Simulation summary

Ag2Pd3Sn (space group C2/m); GGA-PBEsol; volume 16.0 Å³ per atom
K2TeBr6 (space group P21/c), Cl substituting for Br (site 1 of 3), 8.33% Cl; HSE; computed largest gap near E_F 3.132 eV; computed HOMO-LUMO energy gap ΔE_HL 3.132 eV [observed: undoped K2TeBr6 (P21/c): optical gap 2.17 eV (optical)]